When the (110) surface of CuMg2AlSe4 (Pmn21) (atoms: as cut, against: water) is calculated with HSE06, as a correction to r2SCAN+rVV10, the IP_HSE06 is 5.39 eV and the electron affinity χ calculated with HSE06 is 2.56 eV.

We ran r2SCAN on Al4Ca7Ge6 (C2/m, No. 12) and found that its atomic volume is 24.3 Å^3/atom.

When ZrFeP (P-62m) is calculated with r2SCAN, the magnetic moment is 0.00 μB per atom.

When CuHfNb7O21Ru (P1, No. 1) is calculated with r2SCAN, the volumetric mass density is 6.42 g/cm3, the E_compound − E_competing phases is 75 meV/atom and the cohesive energy per atom is 6.57 eV per atom.

We ran r2SCAN on the (0001) surface of Li2BaSrP2 (P-3m1) and found that its surface formation energy is 0.76 J m-2.

We ran r2SCAN on Ag6Si2O7 (C2/m) and found that its ΔE_f is -1.28 eV per atom.

We ran r2SCAN on Y3NiSi3 (Imm2) and found that its G is 57 GPa and its Young's modulus of elasticity is 142 GPa.

When thallium uranate (Cmce, No. 64) is calculated with r2SCAN+rVV10, the ΔE_f is -2.28 eV per atom.

We ran PBEsol on B8 barium oxide and found that its atomic volume is 19.9 Å^3/atom.

We ran r2SCAN on As3Rb2Rh4Si (P-4m2, No. 115) and found that its bulk modulus is 38 GPa.

We ran r2SCAN on Ag5AuBiCs12Se4Ta5Te20 (F222, No. 22) and found that its ΔE_f is -0.79 eV per atom.

When the (010) surface of Mg2SeS3 (P21) is calculated with r2SCAN+rVV10, the surface formation energy is 0.59 J m-2.

When N3NbSc2 (I4/mmm, No. 139) is calculated with LAK, the magnetic moment is 0.00 μB per atom.

When N16O9WZr15 (P1, No. 1) is calculated with r2SCAN, the magnetic moment is 0.00 μB per atom.

We ran PBEsol on the (11-2) surface of Ti2Al3 (C2/m) and found that its surface formation energy is 1.65 J m-2.

We ran r2SCAN on Hf3LiN4 (Pm-3m, No. 221) and found that its volumetric mass density is 11.26 g/cm3, its cohesive energy per atom is 6.76 eV per atom and its electronic DOS g(E_F) is 0.114 per eV per atom.

When TmMg7B16 (P6/mmm) is calculated with PBEsol, the bulk modulus is 156 GPa.

When the neutral Zn vacancy in BeS4Zn3 (R3m, No. 160) (Zn-rich) is calculated with r2SCAN, the formation energy E_f is 4.39 eV.

We ran HSE06 on Al7In5S18 (P1, No. 1) and found that its ΔE_f is -1.00 eV per atom.

We ran r2SCAN+rVV10 on ordered InAs0.125P0.875 (F-43m, No. 216) and found that its G is 33 GPa and its Young's modulus of elasticity is 86 GPa.

When the (0001) face of Nb2S6Ti (P-3m1, No. 164) is calculated with vdW-DF3-opt2, the work function Φ is 6.35 eV.

When C4NNbTaTi3 (Cm, No. 8) is calculated with r2SCAN, the G is 215 GPa and the Young's modulus of elasticity is 517 GPa.

We ran r2SCAN+rVV10 on Cs2TlBiTe3 (P213) and found that its ΔE_f is -0.75 eV per atom.

When Pd2Se3 (Pmmn, No. 59) is calculated with r2SCAN+rVV10, the calculated E_gap is 0.13 eV.

When CuRbS3Zr (Pnma, No. 62) is calculated with r2SCAN, the atomic volume is 23.6 Å^3/atom.

We ran r2SCAN on RbRu2O6 (P-31m) and found that its atomic volume is 16.1 Å^3/atom.

We ran band alignment in G0W0 (on r2SCAN's bands) on the (111) face of BrCl2In (Fddd, No. 70) and found that its G0W0 ionization potential is 9.73 eV and its EA (G0W0) is 4.51 eV.

When double perovskite lanthanum magnesium titanate is calculated with DD-r2SCANH with spin-orbit coupling, the DD-r2SCANH minimum direct gap minus fundamental gap is 0.00 eV.

When Al6Ca4Mg31 (P321, No. 150) is calculated with r2SCAN, the calculated E_gap is 0.00 eV.

We ran r2SCAN on antifluorite magnesium stannide and found that its G is 36 GPa and its Young's modulus of elasticity is 87 GPa. Experimentally, it has a shear modulus of 34.2 GPa (Voigt average from measured stiffnesses).

When As3GeHf4S3SeSi8Ta4 (Cm, No. 8) is calculated with r2SCAN, the volumetric mass density is 8.92 g/cm3, the E_compound − E_competing phases is 40 meV/atom, the cohesive energy per atom is 5.77 eV per atom and the electronic DOS g(E_F) is 0.20 per eV per atom.

We ran r2SCAN on rhodium (P-62m, No. 189) and found that its atomic volume is 14.8 Å^3/atom. In the lab, Rh (Fm-3m) shows a volume of 13.75 Å³/atom (diffraction).